{"compound": "magnesium bromide (MgBr2)", "space_group": "#194", "method": "DFT-PBEsol", "C33 [GPa]": 111.0, "C44 [GPa]": 13.12}
{"compound": "W2MoTaN4", "space_group": "P3m1", "system": "-3.6% uniaxial strain along [1-100]", "method": "SevenNet-l3i5 (machine-learned potential)", "cell volume per atom [Å^3/atom]": 10.4}
{"compound": "K2NiF4-type F4MgRb2", "space_group": "#139", "method": "DFT-PBEsol", "theoretical density [g/cm^3]": 3.992, "⟨d_NN⟩ [angstrom]": 2.246, "a [angstrom]": 4.054, "c [angstrom]": 13.73, "average Mg-site bond length (6 nearest neighbors) [angstrom]": 2.019, "measured": "a = 4.055, c = 13.79 Å (K2NiF4 type)"}
{"compound": "Al3NPAs", "space_group": "P3m1", "method": "SevenNet-l3i5 (machine-learned potential)", "cell volume per atom [Å^3/atom]": 17.9}
{"compound": "Fe2OS", "space_group": "#187", "system": "external pressure of 10 GPa", "method": "MACE-MPA-0 (machine-learned potential)", "cell volume per atom [Å^3/atom]": 12.9}
{"compound": "ordered PbS0.5Se0.5", "space_group": "#166", "system": "+3% equibiaxial strain in (0001)", "method": "TPSS", "cell volume per atom [Å^3/atom]": 28.7}
{"compound": "α-Ta2C", "space_group": "P-3m1", "method": "DFT-PBEsol", "mean density of states in a window of roughly ±0.2 eV centred on E_F [states/eV per atom]": 0.233, "average Fermi velocity [10⁵ m/s]": 4.417, "unscreened plasma energy averaged over polarisation directions [eV]": 3.580, "ħω_p,ab [eV]": 3.450, "Drude ħω_p (c-axis component) [eV]": 3.827, "(ρλ)_avg over directions [10⁻¹⁶ Ω m²]": 22.69}
{"compound": "Ge2Si", "space_group": "#156", "method": "GFN1-xTB (tight binding)", "C33 [GPa]": 134.6, "C44 [GPa]": 33.17}
{"compound": "HfSnO4", "space_group": "Cmmm", "system": "+1.6% biaxial strain in the (100) plane", "method": "GW (G0W0@PBE)", "calculated E_g [eV]": 3.46}
{"compound": "PbSiP2", "space_group": "R3m", "system": "+1.6% biaxial strain in the (0001) plane", "method": "GW (G0W0@PBE)", "calculated minimum vertical band gap [eV]": 1.528}
{"compound": "TlI", "space_group": "Fm-3m", "method": "HSE06@PBE", "calculated minimum vertical band gap [eV]": 2.474, "measured": "TlI (Cmcm): band gap = 2.87 eV (single crystal, 2 K, polarised reflectance)"}
{"compound": "copper tin zinc oxide (CuSn2ZnO4)", "space_group": "#99", "method": "r²SCAN+rVV10", "mean density of states in a window of roughly ±0.2 eV centred on E_F [states/eV per atom]": 0.210}
{"compound": "SnGeO4", "space_group": "P-421m", "method": "rigid-ion Morse (force field)", "cell volume per atom [Å^3/atom]": 10.6}
{"compound": "magnesium zinc oxide (Mg2Zn5O7)", "space_group": "#8", "system": "-2.4% equibiaxial strain in (001)", "method": "DFT-PBEsol", "conduction-band effective mass [m_0]": 0.21}
{"compound": "ruthenium iridium oxide (Ru3IrO8)", "space_group": "#10", "system": "+4.5% shear, axes [100] and [001]", "method": "MACE-MPA-0 (machine-learned potential)", "strain energy [meV atom⁻¹]": 9.498, "τ [GPa]": 6.296}
{"compound": "ordered InP0.5Sb0.5", "space_group": "#115", "system": "P-4m2 ordering, 33% unlike pairs", "method": "DFT (LDA)", "remark": "doubtful: it includes the strain energy of another functional's geometry", "configurational energy (Pmm2 ordering taken as zero) [meV atom⁻¹]": -3.569}
{"compound": "Cd2AsCl", "space_group": "P3m1", "system": "-1% biaxial strain in the (0001) plane", "method": "PET-OMat-S (machine-learned potential)", "cell volume per atom [Å^3/atom]": 30.9}
{"compound": "BP2Sc", "space_group": "#38", "system": "external pressure of 4 GPa", "method": "DFT-PBEsol", "mean density of states in a window of roughly ±0.4 eV centred on E_F [states/eV per atom]": 0.223}
{"compound": "TaSe2", "system": "sheet, +1.2% biaxial strain in its plane", "method": "DFT-PBE", "WF [eV]": 5.43}
{"compound": "AsGa3Sb2", "space_group": "#156", "system": "ε_biax = +3% in the (0001) plane, all other strains zero", "method": "DFT (r2SCAN)", "⟨d_NN⟩ [angstrom]": 2.600, "shortest bond length from As to its first coordination sphere [angstrom]": 2.479, "longest As–neighbour distance in the first coordination sphere [angstrom]": 2.623}
{"compound": "As5In6P", "space_group": "#156", "system": "+2.4% equibiaxial strain in (0001)", "method": "GFN1-xTB (tight binding)", "remark": "without LO-TO splitting", "highest Γ-point phonon frequency [cm^-1]": 330}
{"compound": "zirconium titanium nitride (ZrTi5N6)", "space_group": "#12", "system": "+1.5% [100] uniaxial strain", "method": "MS2", "mean density of states in a window of roughly ±0.4 eV centred on E_F [states/eV per atom]": 0.404}
{"compound": "scandium indium boride (ScIn3B3)", "space_group": "#160", "system": "ε_biax = +4.5% in the (0001) plane, all other strains zero", "method": "DFT-PBEsol", "mean density of states in a window of roughly ±0.2 eV centred on E_F [states/eV per atom]": 0.415, "strain energy [meV atom⁻¹]": 33.17, "direction-averaged in-plane stress σ_ip (positive for tension) [GPa]": 5.379}
{"compound": "CsCu3S2", "space_group": "P-3m1", "system": "-4.5% uniaxial strain along [1-100], other dimensions held", "method": "WC", "remark": "doubtful", "conduction-band effective mass [m_0]": 0.47}